Computed values

Co$_4$Cu$_5$Ni [P2/m], under uniaxial strain of -0.8% in the [100] direction by r²SCAN -> net spin moment 0.79 μ_B/atom
wurtz-kesterite Ag$_2$FeSiS$_4$, AFM ↑↓↑↓ by HSE06 -> net spin moment 0.00 μ_B/atom
NbMoF$_6$ [Fm$\bar{3}$m] by GGA-PBEsol -> net spin moment 0.12 μ_B/atom
Fe$_2$Pd$_5$ [C2/c], under uniaxial strain of -2.4% in the [010] direction by r²SCAN -> net spin moment 1.17 μ_B/atom
W3VSe3Te5 [P3m1] by r²SCAN -> net spin moment 0.08 μ_B/atom
CoAu$_2$SnIn [P3m1], antiferromagnetic order between adjacent (10$\bar{1}$0) planes by GGA-PBEsol -> net spin moment 0.00 μ_B/atom
CrPt$_5$P [P4/mmm], two-up, one-down spin sequence by LDA -> net spin moment 0.14 μ_B/atom
Ti$_3$Fe$_2$Co [Cm] by GGA-PBEsol -> net spin moment 0.42 μ_B/atom
Fe9Co2Pd [P4/mmm] by HSE06 -> net spin moment 2.48 μ_B/atom
LiCrSe2 [P-3m1] by TASK -> net spin moment 0.75 μ_B/atom
Zr$_2$FeIr [P4/mmm], two-up, one-down spin sequence by rev-vdW-DF2+SOC -> net spin moment 0.10 μ_B/atom
URhSn [P$\bar{6}$2m] by HSE06 -> net spin moment 0.70 μ_B/atom
UCu$_2$P$_2$O$_{10}$ [C2/m], +3% biaxial strain in (010), no Poisson relaxation by GGA-PBEsol -> net spin moment 0.00 μ_B/atom
Sc4CoCu3 [P4/mmm], -3.6% biaxial strain in the (001) plane by WC -> net spin moment 0.03 μ_B/atom
GaFe [Pm$\bar{3}$m] by r²SCAN (remark: doubtful: it relaxed to a cell whose proportions differ from the given one's by over 8%) -> net spin moment 1.13 μ_B/atom
V$_2$ZrCo$_3$ [P4/mmm] by GGA-PBEsol -> net spin moment 0.24 μ_B/atom
HfPtVS6 [P-31c] by HSE06+D3(BJ) -> net spin moment 0.11 μ_B/atom
Zr2TaMn3 [P4/mmm], +0.8% uniaxial strain along [001] by GGA-PBEsol (remark: doubtful) -> net spin moment 0.00 μ_B/atom
FePt$_2$Pd [Pmmm] by vdW-DF-cx -> net spin moment 0.94 μ_B/atom
NiTaF$_6$ [C2/m], in the unit cell of PdTaF$_6$ by LDA -> net spin moment 0.12 μ_B/atom
C$_6$H$_{14}$Cl$_4$CoN$_2$ [P2$_1$/c] by rVV10 -> net spin moment 0.11 μ_B/atom
NbMoRuCo [F-43m], +2.4% uniaxial strain along [111], other dimensions held by AM05 -> net spin moment 0.19 μ_B/atom
MnTcF$_6$ [Fm$\bar{3}$m], spin-polarized, FM by TASK -> net spin moment 0.25 μ_B/atom
NbMn2Te6 [C2/m], +1.6% biaxial strain in the (010) plane by optB88-vdW -> net spin moment 0.47 μ_B/atom
Mg$_6$MnAs$_2$ [P$\bar{6}$2m] by TPSS -> net spin moment 0.42 μ_B/atom
LuVPO [Pmma], biaxial ε$_∥$ = +2%, (100) plane by GGA-PBEsol -> net spin moment 0.00 μ_B/atom
Mg$_2$LaSmCu$_4$ [P$\bar{6}$m2], under uniaxial strain of -0.5% in the [0001] direction by HSE06 -> net spin moment 0.77 μ_B/atom
CuAu-type NiPt, sheared by +4.5% between the [001] and [100] axes by LDA -> net spin moment 0.31 μ_B/atom; vs observed: unstrained Ni0.5Pt0.5 (alloy, Fm-3m): saturation moment per atom = 0.22 μB (average moment per atom)
TaFeAs [P$\bar{6}$2m] by GGA-PBEsol -> net spin moment 0.16 μ_B/atom
BaGd2S3 [C2/m], on the lattice of BaGd2Se3 by r²SCAN -> net spin moment 0.00 μ_B/atom
Mn$_4$Fe$_2$AlGa [Pmmm] by GGA-PBEsol -> net spin moment 1.37 μ_B/atom
WCrPt$_6$ [Pmm2] by GGA-PBEsol -> net spin moment 0.00 μ_B/atom